Computed values

Calculations on CoPt in P-3m1 with BEEF-vdW (remark: doubtful: it includes the strain energy of another functional's geometry) yield a formation enthalpy of 0.0 eV/atom. When CoPt (P4/mmm) is measured, the formation enthalpy is -25 kJ/mol (thermochemical compilation).

With PBEsol, we obtain for Ge3Si4C3 in Cm a formation enthalpy of 0.2 eV/atom.

With HSE06, we obtain for BeSe2 in Pa-3 a formation enthalpy of -0.4 eV/atom.

Calculations on La2NiSn4 in Amm2 with PBEsol yield a formation enthalpy of -0.7 eV/atom.